Calculated properties

Compound & Space group & Functional & Remark & Result & measured \\
\hline
Mn$_3$Co$_4$Si & R-3m & DFT (r2SCAN) & - & largest atomic moment 3.12 μB; magnetisation 1.69 T; size of the spin polarisation at Fermi level 100 %; lead of parallel spins over the best other order 23 meV per magnetic atom & - \\
MnN & F-43m & DFT (r2SCAN) & - & largest atomic moment 2.85 μB; magnetisation 0.00 T; size of the spin polarisation at Fermi level 0.00 %; lead of parallel spins over the best other order -152 meV per magnetic atom & MnN (θ, tetragonally distorted rocksalt, I4/mmm): ordered moment 3.3 μB (for Mn, 298 K, neutron powder diffraction) \\
Ba16Co15SbO48 & P-1 & r²SCAN+U & the magnetic order is undecided & largest atomic moment 1.32 μB; magnetisation 0.02 T; lead of parallel spins over the best other order -4 meV per magnetic atom & - \\
Gd$_2$In$_3$Sn$_3$ & Pmmm & r²SCAN+rVV10 & - & largest atomic moment 7.15 μB; magnetisation 0.00 T; size of the spin polarisation at Fermi level 0.00 %; lead of parallel spins over the best other order -33 meV per magnetic atom & - \\
Ba2V2O5 & P4/mmm & DFT (r2SCAN) & - & largest atomic moment 1.27 μB; magnetisation 0.00 T; size of the spin polarisation at Fermi level 0.00 %; lead of parallel spins over the best other order -39 meV per magnetic atom & - \\
Li$_4$Mn$_3$Ti$_5$O$_{16}$ & Pm & r²SCAN+U & the magnetic order is undecided & largest atomic moment 3.99 μB; magnetisation 0.19 T; lead of parallel spins over the best other order -36 meV per magnetic atom & - \\
TlAg$_7$(P$_2$O$_7$)$_4$ & P1 & DFT (r2SCAN) & the magnetic order is undecided & largest atomic moment 0.44 μB; magnetisation 0.04 T; lead of parallel spins over the best other order -17 meV per magnetic atom & - \\
rock salt NiO & - & DFT (r2SCAN) & - & largest atomic moment 1.57 μB; magnetisation 0.00 T; lead of parallel spins over the best other order -168.3 meV per magnetic atom & ordered moment 1.8 μB (for Ni, neutron diffraction) \\
TlBa$_8$Cr$_7$F$_{40}$ & P1 & r²SCAN+U & the magnetic order is undecided & largest atomic moment 2.38 μB; magnetisation 0.04 T; lead of parallel spins over the best other order -0.6 meV per magnetic atom & - \\
Mn$_4$Sb$_3$Te & P-6m2 & DFT (r2SCAN) & the magnetic order is undecided & largest atomic moment 4.22 μB; magnetisation 0.00 T; size of the spin polarisation at Fermi level 0.00 %; lead of parallel spins over the best other order -1 meV per magnetic atom & - \\
CeSi$_2$ & I4$_1$/amd & DFT (r2SCAN) & the magnetic order is undecided & largest atomic moment 0.81 μB; magnetisation 0.17 T; size of the spin polarisation at Fermi level 14 %; lead of parallel spins over the best other order 2 meV per magnetic atom & - \\
SrCoP2O7 & P21/c & r²SCAN+U & the magnetic order is undecided & largest atomic moment 2.59 μB; magnetisation 0.00 T; lead of parallel spins over the best other order -1 meV per magnetic atom & - \\
Cu$_3$TiO$_6$ & C2/m & DFT (r2SCAN) & - & largest atomic moment 0.89 μB; magnetisation 0.00 T; lead of parallel spins over the best other order -3 meV per magnetic atom & - \\
YMgCo2Ni2 & Imm2 & DFT (r2SCAN) & - & largest atomic moment 1.63 μB; magnetisation 0.46 T; size of the spin polarisation at Fermi level 14 %; lead of parallel spins over the best other order 33 meV per magnetic atom & - \\
Ba4Pd & P2/m & r²SCAN+rVV10 & - & largest atomic moment 0.02 μB; magnetisation 0.01 T; size of the spin polarisation at Fermi level 8 % & - \\
ZrTiInN & P-3m1 & hybrid DFT (HSE06) & - & largest atomic moment 0.10 μB; magnetisation 0.03 T & - \\
NiPtO$_2$ & R-3m & r²SCAN+U & - & largest atomic moment 1.39 μB; magnetisation 0.28 T; size of the spin polarisation at Fermi level 79 %; lead of parallel spins over the best other order 57 meV per magnetic atom & - \\
O3-NaCrO$_2$ & R-3m & r²SCAN+U & - & largest atomic moment 2.45 μB; magnetisation 0.00 T; lead of parallel spins over the best other order -19 meV per magnetic atom & - \\
alpha-Cu3V2O8 & P-1 & r²SCAN+U & - & largest atomic moment 0.72 μB; magnetisation 0.00 T; lead of parallel spins over the best other order -5 meV per magnetic atom & - \\
PbLa$_{16}$Ni$_7$Ir$_8$O$_{48}$ & P-1 & r²SCAN+U & the magnetic order is undecided & largest atomic moment 1.68 μB; magnetisation 0.05 T; size of the spin polarisation at Fermi level 96 %; lead of parallel spins over the best other order -4 meV per magnetic atom & - \\
Fe3Co & P4/mmm & r²SCAN+rVV10 & - & largest atomic moment 2.86 μB; magnetisation 2.50 T; size of the spin polarisation at Fermi level 17 %; lead of parallel spins over the best other order 222 meV per magnetic atom & Fe3Co (phase not stated): saturation magnetisation 2.504 T (298 K) \\
mullite-type Bi$_2$Fe$_4$O$_9$ & - & DFT (r2SCAN) & - & largest atomic moment 3.82 μB; magnetisation 0.00 T; lead of parallel spins over the best other order -284 meV per magnetic atom & ordered moment 3.73 μB (single crystal, for Fe, 15 K, single-crystal neutron diffraction) \\
GdFe$_3$Al$_9$ & C2/m & DFT (r2SCAN) & - & largest atomic moment 7.19 μB; magnetisation 0.13 T; size of the spin polarisation at Fermi level 18 %; lead of parallel spins over the best other order -21 meV per magnetic atom & - \\
Cs16TeF15 & Fm-3m & DFT (r2SCAN) & - & largest atomic moment 0.68 μB; magnetisation 0.00 T; lead of parallel spins over the best other order -164 meV per magnetic atom & - \\
Gd$_2$ZrO$_5$ & Pnma & DFT (r2SCAN) & the magnetic order is undecided & largest atomic moment 6.84 μB; magnetisation 0.00 T; lead of parallel spins over the best other order -2 meV per magnetic atom & - \\
Ni2SiO4 & Fd-3m & DFT (r2SCAN) & - & largest atomic moment 1.65 μB; magnetisation 0.00 T; lead of parallel spins over the best other order -4 meV per magnetic atom & Ni2SiO4 (Pnma): ordered moment 2.03 μB (for Ni, 2 K, neutron powder diffraction) \\
V$_2$SiO$_5$ & Fddd & r²SCAN+U & - & largest atomic moment 1.48 μB; magnetisation 0.00 T; lead of parallel spins over the best other order -101 meV per magnetic atom & - \\
Tm$_9$Fe$_{10}$Ge$_{10}$ & Immm & DFT (r2SCAN) & 4f moments left out & largest atomic moment 2.78 μB; magnetisation 0.00 T; size of the spin polarisation at Fermi level 0.00 %; lead of parallel spins over the best other order -59 meV per magnetic atom & - \\
Ni16Sn15GeO48 & R3 & hybrid DFT (HSE06) & the magnetic order is undecided & largest atomic moment 1.73 μB; magnetisation 0.00 T; lead of parallel spins over the best other order -1 meV per magnetic atom & - \\
Na$_8$Tl$_7$Ni$_8$ScF$_{48}$ & P312 & hybrid DFT (HSE06) & the magnetic order is undecided & largest atomic moment 1.76 μB; magnetisation 0.00 T; lead of parallel spins over the best other order 0.0 meV per magnetic atom & - \\
Nb$_6$FeRh & Pm-3 & DFT (r2SCAN) & - & largest atomic moment 2.65 μB; magnetisation 0.00 T; size of the spin polarisation at Fermi level 0.00 %; lead of parallel spins over the best other order -179 meV per magnetic atom & - \\
GdTa$_3$O$_9$ & P2$_1$/m & r²SCAN+rVV10 & - & largest atomic moment 6.89 μB; magnetisation 0.00 T; lead of parallel spins over the best other order -1 meV per magnetic atom & - \\